{"compound": "ZnAlON", "space_group": "Pmc21", "method": "r2SCAN meta-GGA", "energy above hull [meV/atom]": 59, "cohesive energy [eV/atom]": 4.81, "density [g/cm³]": 4.58}
{"compound": "monoclinic La3Ge3Cl2", "space_group": "C2/m, monoclinic", "method": "r²SCAN+rVV10", "energy of formation [eV/atom]": -1.62}
{"compound": "orthorhombic Ru2CeSiC", "space_group": "Cmcm, orthorhombic", "method": "r2SCAN meta-GGA", "volume [Å³/atom]": 15.5}
{"compound": "hexagonal Al6Zn3Ca2", "space_group": "P-62m, hexagonal", "method": "r2SCAN meta-GGA", "resistivity times mean free path along worst axis [×10⁻¹⁶ Ω m²]": 28.9}
{"compound": "tetragonal W2VNb5", "space_group": "I4/mmm, tetragonal", "method": "r2SCAN meta-GGA", "states at the Fermi level per eV per atom of its element (Nb 4d)": 0.84, "states at the Fermi level per eV per atom of its element (V 3d)": 1.22, "states at the Fermi level per eV per atom of its element (W 5d)": 0.88}
{"compound": "Ni4Zn3Ge", "space_group": "I4/mmm", "method": "r2SCAN meta-GGA", "volume [Å³/atom]": 11.7}
{"compound": "tetragonal AlNi5As", "space_group": "P4/mmm, tetragonal", "method": "r2SCAN meta-GGA", "nearest neighbours (Ni–As) [Å]": 2.32, "nearest neighbours (Ni–Al) [Å]": 2.49, "nearest neighbours (Ni–Ni) [Å]": 2.49}
{"compound": "tetragonal InZnCa6", "space_group": "I4/mmm, tetragonal", "method": "r2SCAN meta-GGA", "states at the Fermi level per eV per atom of its element (Ca 3d)": 0.50, "states at the Fermi level per eV per atom of its element (Zn 3d)": 0.006, "states at the Fermi level per eV per atom of its element (In 5s)": 0.032, "states at the Fermi level per eV per atom of its element (In 5p)": 0.59}
{"compound": "inverse weberite ZnFeF5·2H2O", "method": "r²SCAN+U", "largest spin moment within a sphere [μB]": 4.09, "mean spin splitting in the top 1 eV of filled states [eV]": 0.037, "mean spin splitting in the bottom 1 eV of empty states [eV]": 0.003, "best other order less best altermagnet [meV per magnetic atom]": 0.6, "expt.": "ZnFeF5(H2O)2 (phase not stated): ordered moment 3.78 μB (for Fe, 1.5 K, Fe3+, neutron powder diffraction)"}
{"compound": "tetragonal Ag2YCa", "space_group": "P4/mmm, tetragonal", "method": "r2SCAN meta-GGA", "states at the Fermi level per eV per atom of its element (Ca 3d)": 0.49, "states at the Fermi level per eV per atom of its element (Y 4d)": 1.27, "states at the Fermi level per eV per atom of its element (Ag 4d)": 0.056}
{"compound": "orthorhombic Ga9Rh2Mg3", "space_group": "Immm, orthorhombic", "method": "r2SCAN meta-GGA", "electrons per atom (filled shells, Rh 4d)": 8.5, "band centre from the Fermi level (filled shells, Rh 4d) [eV]": -2.80, "electrons per atom (filled shells, Ga 4s)": 1.1, "band centre from the Fermi level (filled shells, Ga 4s) [eV]": -6.93, "electrons per atom (filled shells, Ga 4p)": 2.4, "band centre from the Fermi level (filled shells, Ga 4p) [eV]": -3.88}
{"compound": "monoclinic Sn2Rh3Sb2", "space_group": "P21/c, monoclinic", "method": "r2SCAN meta-GGA", "calculated band gap [eV]": 0.00}
{"compound": "TiGaGe", "space_group": "Cmcm", "method": "r2SCAN meta-GGA", "electrons per atom (filled shells, Ti 3d)": 3.0, "band centre from the Fermi level (filled shells, Ti 3d) [eV]": -1.80, "electrons per atom (filled shells, Ga 4s)": 1.1, "band centre from the Fermi level (filled shells, Ga 4s) [eV]": -6.39, "electrons per atom (filled shells, Ga 4p)": 2.2, "band centre from the Fermi level (filled shells, Ga 4p) [eV]": -3.81}
{"compound": "tetragonal AgPdHf4", "space_group": "P4/mmm, tetragonal", "method": "r2SCAN meta-GGA", "absorption of a small sphere in water (400 to 700 nm) [μm²/μm³]": 13, "absorption of a small sphere in water (700 to 1350 nm) [μm²/μm³]": 4.8}
{"compound": "orthorhombic Pu2CdMgO8", "space_group": "Cmmm, orthorhombic", "method": "r²SCAN+U", "mean Bader charge (Mg) [e]": 1.78, "mean Bader charge (Cd) [e]": 1.41, "mean Bader charge (Pu) [e]": 2.71, "mean Bader charge (O) [e]": -1.08}
{"compound": "triclinic V2O3F3", "space_group": "P1, triclinic", "method": "r²SCAN+U", "electrons per atom (filled shells, V 3d)": 2.8, "band centre from the valence band top (filled shells, V 3d) [eV]": -4.19, "electrons per atom (filled shells, O 2p)": 4.6, "band centre from the valence band top (filled shells, O 2p) [eV]": -3.57, "electrons per atom (filled shells, F 2p)": 5.6, "band centre from the valence band top (filled shells, F 2p) [eV]": -4.57}
{"compound": "monoclinic La4SiSbSe2", "space_group": "P2/m, monoclinic", "method": "r²SCAN+rVV10", "elastic constant (C44) [GPa]": 52.8, "elastic constant (C55) [GPa]": 51.7, "elastic constant (C66) [GPa]": 39.1, "elastic constant (C15) [GPa]": -21.5, "elastic constant (C25) [GPa]": 19.1, "elastic constant (C35) [GPa]": 0.2}
{"compound": "trigonal Am6NiSi2S14", "space_group": "P3, trigonal", "method": "HSE06 hybrid DFT", "calculated least direct gap [eV]": 1.19}
{"compound": "monoclinic Ru2Ag3LiO6", "space_group": "C2/m, monoclinic", "method": "r2SCAN meta-GGA", "mean Bader basin volume (Li) [Å³]": 2.9, "mean Bader basin volume (Ag) [Å³]": 18.0, "mean Bader basin volume (Ru) [Å³]": 10.5, "mean Bader basin volume (O) [Å³]": 11.5}
{"compound": "monoclinic TiYSi2O7", "space_group": "C2, monoclinic", "method": "r²SCAN+U", "mean Bader basin volume (Y) [Å³]": 12.7, "mean Bader basin volume (Ti) [Å³]": 8.7, "mean Bader basin volume (Si) [Å³]": 2.8, "mean Bader basin volume (O) [Å³]": 14.8}
{"compound": "Sc3FeSn3", "space_group": "C2/m", "method": "r2SCAN meta-GGA", "electrons per atom (filled shells, Sc 3d)": 1.9, "band centre from the Fermi level (filled shells, Sc 3d) [eV]": -1.55, "electrons per atom (filled shells, Fe 3d)": 6.8, "band centre from the Fermi level (filled shells, Fe 3d) [eV]": -2.37, "electrons per atom (filled shells, Sn 5s)": 1.4, "band centre from the Fermi level (filled shells, Sn 5s) [eV]": -7.82}
{"compound": "orthorhombic ZnRuNiGe", "space_group": "Pmmm, orthorhombic", "system": "Mössbauer signal from 99Ru nuclei", "method": "r2SCAN meta-GGA", "isomer shift against Ru metal (Ru) [mm/s]": -0.62, "quadrupole coupling (Ru) [mm/s]": -0.40, "field gradient Vzz (Ru) [×10²¹ V/m²]": -5.23, "field gradient's asymmetry (Ru)": 0.50}
{"compound": "orthorhombic Zr4LaN6", "space_group": "Cmcm, orthorhombic", "method": "r2SCAN meta-GGA", "mean Bader charge (La) [e]": 1.86, "mean Bader charge (Zr) [e]": 2.24, "mean Bader charge (N) [e]": -1.80}
{"compound": "orthorhombic VMgO3", "space_group": "Pnma, orthorhombic", "method": "r²SCAN+U", "Neel temperature [K]": 102, "mean field temperature [K]": 152, "Curie Weiss temperature [K]": 46, "magnon bandwidth [meV]": 128, "fastest magnon speed [km/s]": 15, "slowest magnon speed [km/s]": 12, "expt.": "VMgO3 (Cmc21): Néel temperature 5.2 K (give or take 0.5, by electron spin resonance and susceptibility)"}